Calculated properties

V3Co (Pm-3n) / LDA / density of states within about 0.4 eV of the Fermi level: 0.990 states/eV per atom
monoclinic Al$_6$GaAs$_5$Sb$_2$ (Cm, monoclinic), neutral As antisite on the Sb site (site 2 of 2), simulation box of 42 atoms / PBEsol / calculated widest gap near the Fermi level: 0.201 eV / calculated gap between filled and empty levels: 0.201 eV
MgZnSe2, (11-20) film, about 8 Å thick, with Te for the outermost Se / PBE+U / ionization potential: 5.94 eV
Y3Ti3Al2C2 (Cmm2), Zn substituting for Al (12-fold site), 1 in 6 / PET-OMat-S (machine-learned potential) / substitution energy: 0.50 eV
trigonal tellurium (P3$_1$21, trigonal), (10$\bar{1}$1) surface plane, film thickness 9.5 Å / LDA / work function: 4.68 eV [measured: Te (A8, P3121): work function 4.73 eV (thermionic)]
orthorhombic AgCuS (silver copper sulfide) (Pnma, orthorhombic) / PBEsol+D3 / calculated widest gap near the Fermi level: 0.500 eV / calculated gap between filled and empty levels: 0.500 eV [measured: AgCuS (room-temperature orthorhombic (beta), Cmc21): band gap 1.25 eV (powder, 300 K, diffuse reflectance)]
rhombohedral GaLiAsI (R3m, rhombohedral), neutral native Ga interstitial, relative to the pure elements, supercell of 28 atoms / PBE / formation energy: 1.66 eV
tetragonal Al$_4$CuRu (P4/mmm, tetragonal), (101) surface plane, film thickness 6.7 Å / r2SCAN / work function: 4.33 eV
Ba2PtH6 (Cmce), (110) surface, 5.4 Å film / PBE / calculated band gap: 2.06 eV
tetragonal InBi (indium bismuthide) (P4/nmm, tetragonal), (001) surface plane, film thickness 19.6 Å / PBEsol / work function: 4.37 eV
Mg3ZnO4 (Cmmm) / PBEsol / static dielectric constant: 12.7
trigonal Al$_2$InAs$_3$ (P3m1, trigonal) / HSE06@PBE / calculated smallest direct gap: 1.560 eV
orthorhombic SnGe$_2$SiO$_8$ (Pmmm, orthorhombic), neutral Sn antisite on the Ge site (site 2 of 2), simulation box of 36 atoms / PBE / calculated widest gap near the Fermi level: 1.377 eV / calculated gap between filled and empty levels: 1.377 eV
monoclinic InGa$_3$PBiSb$_2$ (Cm, monoclinic) / PW91 / density of states within about 0.4 eV of the Fermi level: 0.092 states/eV per atom
In2GaN2As (C2), Si substituting for N (next to 2 Ga and 2 In), 1 in 10 / r2SCAN / density of states within about 0.4 eV of the Fermi level: 0.099 states/eV per atom
triclinic Bi$_5$SbSeTe$_8$ (P1, triclinic), neutral Te antisite on the Bi site (site 4 of 5), simulation box of 30 atoms / PBE+D3 / calculated gap between filled and empty levels: 0.000 eV